Nb5Al4C5N4 [R3m]
functional: r²SCAN
crystallographic density D_x: 5.77 g/cc
energy above the convex hull of competing phases: 98 meV atom⁻¹
energy of cohesion: 6.75 eV/atom
DOS at the Fermi level: 0.26 per eV per atom

SnBi2 [R-3m]
functional: r²SCAN
formation enthalpy: 0.04 eV/atom

M'-erbium tantalate
functional: r²SCAN
−ΔE_rxn with Si(s): 0.68 eV per Si atom
relative mass increase Δm/m_0 for the first Si uptake step: 12.6 %

CuCd2GaSe4 [I-42m]
functional: r2SCANh
cell volume per atom: 25.1 Å³ per atom

KGaGeS4 [Ama2]
functional: r²SCAN
cell volume per atom: 26.8 Å³ per atom

lithium metagermanate [C2/m]
functional: evGW0 from PBE
E_g^dir (evGW₀): 7.72 eV
lab value: Li2GeO3 (Cmc21): optical gap 6.0 eV

BaMgAsH [P3m1]
functional: derived from G0W0 with the Wannier-Mott model (from r2SCAN)
calculated abs(E_g,opt − 3.1 eV): 0.24 eV

Cs2GaBi [C2/c]
functional: GGA-PBE
crystallographic density D_x: 4.59 g/cc
energy above the convex hull of competing phases: 70 meV atom⁻¹
energy of cohesion: 1.91 eV/atom
DOS at the Fermi level: 0.11 per eV per atom

Y2Ru2BeB3 [P2_1]
functional: r²SCAN
net magnetic moment μ: 0.00 μB/atom

Cs2SnI2Cl2 [Fmm2]
functional: HSEsol
calculated band gap: 2.07 eV
lab value: Cs2SnI2Cl2 (I4/mmm): optical gap 2.62 eV (powder, diffuse reflectance)

Cr2VWO8 [Immm]
functional: r2SCAN+U
largest atom-resolved magnetic moment: 2.40 μB
saturation magnetization: 0.66 T
energy change from FM to the most stable non-FM ordering: 3.3 meV per magnetic atom

Mn2NiAl [P4/mmm]
functional: GGA-PBE
formation enthalpy: -0.23 eV/atom